Calculated properties

According to DFT-r2SCAN, Ti8CuAg3 [P4/mmm] (remark: metallic, and in good metals electrons carry most of the heat) has an electronic thermal conductivity from the Wiedemann–Franz law at 300 K of 19 W m⁻¹ K⁻¹, a B/G ratio of 2.36, a longitudinal speed of sound of 5.50 km/s, a vt of 2.86 km/s, an average speed of sound of 3.20 km/s, a θD of 373 K and a minimum lattice thermal conductivity κ_min of 0.96 W m⁻¹ K⁻¹. According to DFT-r2SCAN, Pr2Ni3Ge5 [Ibam] (remark: metallic, and in good metals electrons carry most of the heat) has an electronic thermal conductivity from the Wiedemann–Franz law at 300 K of 24 W m⁻¹ K⁻¹, a B/G ratio of 1.83, a longitudinal speed of sound of 4.98 km/s, a vt of 2.80 km/s, an average speed of sound of 3.11 km/s, a θD of 359 K and a minimum lattice thermal conductivity κ_min of 0.88 W m⁻¹ K⁻¹. According to DFT-r2SCAN, cubic Y2RhPd [Fm-3m, #225] (remark: metallic, and in good metals electrons carry most of the heat) has an electronic thermal conductivity from the Wiedemann–Franz law at 300 K of 89 W m⁻¹ K⁻¹, a B/G ratio of 2.98, a longitudinal speed of sound of 4.45 km/s, a vt of 2.14 km/s, an average speed of sound of 2.41 km/s, a θD of 261 K and a minimum lattice thermal conductivity κ_min of 0.65 W m⁻¹ K⁻¹. According to DFT-r2SCAN, cubic TbHg [Pm-3m, #221] (remark: metallic, and in good metals electrons carry most of the heat) has an electronic thermal conductivity from the Wiedemann–Franz law at 300 K of 16 W m⁻¹ K⁻¹, a B/G ratio of 2.65, a longitudinal speed of sound of 3.08 km/s, a vt of 1.54 km/s, an average speed of sound of 1.73 km/s, a θD of 175 K and a minimum lattice thermal conductivity κ_min of 0.40 W m⁻¹ K⁻¹. At the DFT-r2SCAN level, tetragonal CaScTiPt2 [I-4m2, #119] (remark: metallic, and in good metals electrons carry most of the heat) shows an electronic thermal conductivity from the Wiedemann–Franz law at 300 K of 15 W m⁻¹ K⁻¹, a B/G ratio of 3.61, a longitudinal speed of sound of 4.22 km/s, a vt of 1.90 km/s, an average speed of sound of 2.14 km/s, a θD of 230 K and a minimum lattice thermal conductivity κ_min of 0.58 W m⁻¹ K⁻¹. According to DFT-r2SCAN, trigonal Zr2O [P-31m, #162] (remark: metallic, and in good metals electrons carry most of the heat) has an electronic thermal conductivity from the Wiedemann–Franz law at 300 K of 16 W m⁻¹ K⁻¹, a B/G ratio of 1.79, a longitudinal speed of sound of 6.55 km/s, a vt of 3.71 km/s, an average speed of sound of 4.12 km/s, a θD of 488 K and a minimum lattice thermal conductivity κ_min of 1.2 W m⁻¹ K⁻¹. According to DFT-r2SCAN, eta-phase (Nb3Ni2Si) (remark: metallic, and in good metals electrons carry most of the heat) has an electronic thermal conductivity from the Wiedemann–Franz law at 300 K of 3.0 W m⁻¹ K⁻¹, a B/G ratio of 3.10, a longitudinal speed of sound of 5.92 km/s, a vt of 2.81 km/s, an average speed of sound of 3.16 km/s, a θD of 386 K and a minimum lattice thermal conductivity κ_min of 1.1 W m⁻¹ K⁻¹. At the DFT-r2SCAN level, tetragonal TaRh2Cu [P4/mmm, #123] (remark: metallic, and in good metals electrons carry most of the heat) shows an electronic thermal conductivity from the Wiedemann–Franz law at 300 K of 80 W m⁻¹ K⁻¹, a B/G ratio of 2.24, a longitudinal speed of sound of 5.48 km/s, a vt of 2.90 km/s, an average speed of sound of 3.24 km/s, a θD of 400 K and a minimum lattice thermal conductivity κ_min of 1.1 W m⁻¹ K⁻¹. According to DFT-r2SCAN, Ni2MnGa [I4/mmm] (remark: metallic, and in good metals electrons carry most of the heat) has a carrier thermal conductivity LσT at 300 K calculated with PBEsol of 99 W m⁻¹ K⁻¹, a B/G ratio of 2.39, a longitudinal speed of sound of 5.55 km/s, a vt of 2.88 km/s, an average speed of sound of 3.22 km/s, a θD of 419 K and a minimum lattice thermal conductivity κ_min of 1.2 W m⁻¹ K⁻¹. At the DFT-r2SCAN level, Nb2MoSn [P42/mmc] (remark: metallic, and in good metals electrons carry most of the heat) shows an electronic thermal conductivity from the Wiedemann–Franz law at 300 K of 7.1 W m⁻¹ K⁻¹, a B/G ratio of 2.25, a longitudinal speed of sound of 5.72 km/s, a vt of 3.02 km/s, an average speed of sound of 3.38 km/s, a θD of 385 K and a minimum lattice thermal conductivity κ_min of 0.96 W m⁻¹ K⁻¹. According to DFT-r2SCAN, Ti6Al2P [P-62m] (remark: metallic, and in good metals electrons carry most of the heat) has an electronic thermal conductivity from the Wiedemann–Franz law at 300 K of 20 W m⁻¹ K⁻¹, a B/G ratio of 1.73, a longitudinal speed of sound of 7.45 km/s, a vt of 4.25 km/s, an average speed of sound of 4.73 km/s, a θD of 557 K and a minimum lattice thermal conductivity κ_min of 1.4 W m⁻¹ K⁻¹. At the DFT-r2SCAN level, δ-Cr (remark: metallic, and in good metals electrons carry most of the heat) shows an electronic thermal conductivity from the Wiedemann–Franz law at 300 K of 34 W m⁻¹ K⁻¹, a B/G ratio of 2.22, a longitudinal speed of sound of 7.64 km/s, a vt of 4.05 km/s, an average speed of sound of 4.53 km/s, a θD of 598 K and a minimum lattice thermal conductivity κ_min of 1.7 W m⁻¹ K⁻¹. In the lab, Cr (A2 (bcc), Im-3m) shows a transverse speed of sound of 3980 m/s (323 K). In the lab, Cr (Im-3m) shows a longitudinal speed of sound of 6.65 km/s (isotropic) and a Debye temperature of 630 K (compiled low-temperature limit). At the DFT-r2SCAN level, Y3Ru2Ge3 [Cmcm] (remark: metallic, and in good metals electrons carry most of the heat) shows an electronic thermal conductivity from the Wiedemann–Franz law at 300 K of 9.4 W m⁻¹ K⁻¹, a B/G ratio of 1.75, a longitudinal speed of sound of 5.18 km/s, a vt of 2.95 km/s, an average speed of sound of 3.28 km/s, a θD of 359 K and a minimum lattice thermal conductivity κ_min of 0.83 W m⁻¹ K⁻¹. According to DFT-r2SCAN, Pd2PtCu [Cmmm] (remark: metallic, and in good metals electrons carry most of the heat) has an electronic thermal conductivity from the Wiedemann–Franz law at 300 K of 100 W m⁻¹ K⁻¹, a B/G ratio of 2.91, a longitudinal speed of sound of 4.65 km/s, a vt of 2.25 km/s, an average speed of sound of 2.53 km/s, a θD of 311 K and a minimum lattice thermal conductivity κ_min of 0.87 W m⁻¹ K⁻¹. According to DFT-r2SCAN, orthorhombic ScCoC2 [Amm2, #38] (remark: metallic, and in good metals electrons carry most of the heat) has a carrier thermal conductivity LσT at 300 K calculated with PBEsol of 24 W m⁻¹ K⁻¹, a B/G ratio of 1.87, a longitudinal speed of sound of 8.07 km/s, a vt of 4.51 km/s, an average speed of sound of 5.02 km/s, a θD of 684 K and a minimum lattice thermal conductivity κ_min of 2.0 W m⁻¹ K⁻¹. According to DFT-r2SCAN, orthorhombic Mn3Pt5 [Cmmm, #65] (remark: metallic, and in good metals electrons carry most of the heat) has a carrier thermal conductivity LσT at 300 K calculated with PBEsol of 67 W m⁻¹ K⁻¹, a B/G ratio of 2.21, a longitudinal speed of sound of 4.48 km/s, a vt of 2.38 km/s, an average speed of sound of 2.66 km/s, a θD of 322 K and a minimum lattice thermal conductivity κ_min of 0.85 W m⁻¹ K⁻¹. At the DFT-r2SCAN level, cubic PdAgZn2 [Fm-3m, #225] (remark: metallic, and in good metals electrons carry most of the heat) shows an electronic thermal conductivity from the Wiedemann–Franz law at 300 K of 120 W m⁻¹ K⁻¹, a B/G ratio of 4.34, a longitudinal speed of sound of 4.24 km/s, a vt of 1.78 km/s, an average speed of sound of 2.01 km/s, a θD of 245 K and a minimum lattice thermal conductivity κ_min of 0.72 W m⁻¹ K⁻¹. According to DFT-r2SCAN, fcc Ir [Fm-3m, #225] (remark: metallic, and in good metals electrons carry most of the heat) has an electronic thermal conductivity from the Wiedemann–Franz law at 300 K of 160 W m⁻¹ K⁻¹, a B/G ratio of 1.59, a longitudinal speed of sound of 5.57 km/s, a vt of 3.26 km/s, an average speed of sound of 3.62 km/s, a θD of 445 K and a minimum lattice thermal conductivity κ_min of 1.1 W m⁻¹ K⁻¹. As measured, it has a longitudinal speed of sound of 5.38 km/s (298 K), a transverse speed of sound of 3.14 km/s (cubic, 0 K) and a Debye temperature of 420 K (calorimetric, limit T to 0 K). At the DFT-r2SCAN level, Heusler Rh2MnSn (remark: metallic, and in good metals electrons carry most of the heat) shows a carrier thermal conductivity LσT at 300 K calculated with PBEsol of 52 W m⁻¹ K⁻¹, a B/G ratio of 2.70, a longitudinal speed of sound of 5.20 km/s, a vt of 2.59 km/s, an average speed of sound of 2.91 km/s, a θD of 349 K and a minimum lattice thermal conductivity κ_min of 0.94 W m⁻¹ K⁻¹. At the DFT-r2SCAN level, tetragonal NiRuAl2 [P4/mmm, #123] (remark: metallic, and in good metals electrons carry most of the heat) shows a carrier thermal conductivity LσT at 300 K calculated with PBEsol of 170 W m⁻¹ K⁻¹, a B/G ratio of 1.58, a longitudinal speed of sound of 7.25 km/s, a vt of 4.25 km/s, an average speed of sound of 4.71 km/s, a θD of 604 K and a minimum lattice thermal conductivity κ_min of 1.6 W m⁻¹ K⁻¹. According to DFT-r2SCAN, hexagonal Ti4C2SbAs [P-6m2, #187] (remark: metallic, and in good metals electrons carry most of the heat) has a carrier thermal conductivity LσT at 300 K calculated with PBEsol of 25 W m⁻¹ K⁻¹, a B/G ratio of 1.85, a longitudinal speed of sound of 6.75 km/s, a vt of 3.79 km/s, an average speed of sound of 4.21 km/s, a θD of 520 K and a minimum lattice thermal conductivity κ_min of 1.4 W m⁻¹ K⁻¹. According to DFT-r2SCAN, cubic BaLaMg4 [F-43m, #216] (remark: metallic, and in good metals electrons carry most of the heat) has an electronic thermal conductivity from the Wiedemann–Franz law at 300 K of 12 W m⁻¹ K⁻¹, a B/G ratio of 1.71, a longitudinal speed of sound of 3.96 km/s, a vt of 2.27 km/s, an average speed of sound of 2.52 km/s, a θD of 239 K and a minimum lattice thermal conductivity κ_min of 0.48 W m⁻¹ K⁻¹. According to DFT-r2SCAN, tetragonal Ti2MoB2 [P4/mbm, #127] (remark: metallic, and in good metals electrons carry most of the heat) has an electronic thermal conductivity from the Wiedemann–Franz law at 300 K of 55 W m⁻¹ K⁻¹, a B/G ratio of 1.40, a longitudinal speed of sound of 8.49 km/s, a vt of 5.13 km/s, an average speed of sound of 5.67 km/s, a θD of 749 K and a minimum lattice thermal conductivity κ_min of 2.1 W m⁻¹ K⁻¹. According to DFT-r2SCAN, orthorhombic TiNiRuZn [Pmmm, #47] (remark: metallic, and in good metals electrons carry most of the heat) has an electronic thermal conductivity from the Wiedemann–Franz law at 300 K of 54 W m⁻¹ K⁻¹, a B/G ratio of 2.33, a longitudinal speed of sound of 5.98 km/s, a vt of 3.12 km/s, an average speed of sound of 3.49 km/s, a θD of 442 K and a minimum lattice thermal conductivity κ_min of 1.2 W m⁻¹ K⁻¹.